Simulation summary

| compound | symmetry | case | method | remark | result | observed |
|---|---|---|---|---|---|---|
| Nb<sub>3</sub>F<sub>7</sub> | #139 | - | r2SCAN+rVV10 | - | mean atomic volume 13.8 Å^3/atom | - |
| alpha′-P<sub>4</sub>Se<sub>3</sub> | - | Si incorporated on the P sublattice | r2SCAN+rVV10, against HSE06's band edges | - | depth ΔE of the deepest defect level from the closer of E<sub>c</sub> and E<sub>v</sub> 0.88 eV; donor depth below E<sub>c</sub> 1.90 eV; dopant acceptor ionisation energy from the valence-band edge 1.76 eV | - |
| MgSc7In8Te16 | C2/m | - | r2SCAN meta-GGA | - | net spin moment 0.00 Bohr magnetons per atom | - |
| dimorphite (As<sub>4</sub>S<sub>3</sub>) | - | - | HSE06 hybrid DFT | - | computed smallest direct gap 2.82 eV; computed band gap with SOC 2.73 eV | - |
| SmCu(CN₂)₂ | Pbcn | - | r2SCAN meta-GGA | 4f levels left out | computed smallest direct gap 2.73 eV | - |
| NaYHf<sub>8</sub>C<sub>2</sub>N<sub>8</sub> | #10 | - | DFT (PBEsol) | - | modulus of elasticity in shear 167 GPa; elastic modulus (E) 402 GPa | - |
| MoSi<sub>2</sub>P<sub>4</sub> | #160 | - | HSE06 hybrid DFT | - | computed smallest direct gap 1.18 eV; computed band gap with SOC 1.07 eV | - |
| Sc<sub>4</sub>Hf<sub>4</sub>C<sub>7</sub> | #10 | - | r2SCAN meta-GGA | the magnetic order is undecided | net spin moment 0.06 Bohr magnetons per atom | - |
| Li<sub>9</sub>Mg<sub>8</sub>Ni<sub>2</sub> | #65 | (010) slab, nonmagnetic calculation | r2SCAN meta-GGA | - | workfunction 3.01 eV | - |
| Cu<sub>2</sub>Ni<sub>3</sub>O<sub>2</sub>(TeO<sub>3</sub>)<sub>2</sub> | #166 | - | r2SCAN+U | - | computed E<sub>gap</sub> 1.95 eV | - |
| Na26Li2Mg24RhBi25 | P4 | - | r2SCAN+rVV10 | - | density 4.97 g/cm³; E<sub>compound</sub> − E<sub>competing</sub> phases 38 meV atom⁻¹; cohesive energy (E<sub>coh</sub>) 2.35 eV atom⁻¹; DOS at the Fermi level 0.23 per eV per atom | - |
| Na5Mg4Au5Sc2Sn4O20 | P-1 | - | r2SCAN meta-GGA | - | net spin moment 0.00 Bohr magnetons per atom | - |
| BiCuO2 | C2/c | - | r2SCAN meta-GGA | - | modulus of elasticity in shear 14 GPa; elastic modulus (E) 37 GPa | - |
| SnGe<sub>2</sub>S<sub>3</sub> | #11 | - | r2SCAN+rVV10 | - | density 4.49 g/cm³; E<sub>compound</sub> − E<sub>competing</sub> phases 29 meV atom⁻¹; cohesive energy (E<sub>coh</sub>) 3.80 eV atom⁻¹ | - |
| GaCl<sub>3</sub> | #64 | - | optB86b-vdW | - | mean atomic volume 26.9 Å^3/atom | GaCl3 (C2/m): volume = 29.31 Å³/atom (diffraction) |
| CoInGaO<sub>4</sub> | #10 | - | HSE06 hybrid DFT | - | max. atomic moment 2.53 μB; magnetisation μ<sub>0M</sub> 0.00 T; min(E<sub>non</sub>-FM) − E<sub>FM</sub> -24 meV per magnetic atom | - |
| NiCu<sub>8</sub>Sn<sub>3</sub> | #63 | (310) slab, slab: large | RPBE | - | E<sub>ads</sub>(H) from RPBE -0.28 eV; E<sub>ads</sub>(S) from RPBE -1.01 eV; RPBE adsorption energy of H relative to that of S 0.73 eV | - |
| Zr<sub>4</sub>In<sub>2</sub>C<sub>3</sub> | #164 | - | r2SCAN+rVV10 | - | net spin moment 0.00 Bohr magnetons per atom | - |
| Sc<sub>7</sub>In<sub>3</sub>S<sub>12</sub> | #12 | - | r2SCAN+rVV10 | - | net spin moment 0.00 Bohr magnetons per atom | - |
| CsHf<sub>6</sub>Zr<sub>3</sub>N<sub>12</sub> | #157 | - | DFT (PBEsol) | - | net spin moment 0.00 Bohr magnetons per atom | - |
| MgAl<sub>2</sub>Te<sub>4</sub> | #82 | (100) slab, atoms: as cut, against: water | HSE06, as a correction to r2SCAN+rVV10 | - | ionization energy (HSE06) 6.69 eV; electron affinity (EA) from the HSE06 hybrid functional 3.75 eV | - |
| Pt<sub>3</sub>BiSb<sub>2</sub> | #63 | (150) slab | DFT (PBEsol) | - | workfunction 4.50 eV | - |
| KBa<sub>3</sub>Al<sub>5</sub>SiO<sub>12</sub>Te | #3 | (011) slab | r2SCAN meta-GGA | - | surface energy 0.93 J/m^2 | - |
| Na<sub>2</sub>LiNbO<sub>4</sub> | #13 | (010) slab | r2SCAN meta-GGA | - | valence band maximum below the vacuum level 5.55 eV | - |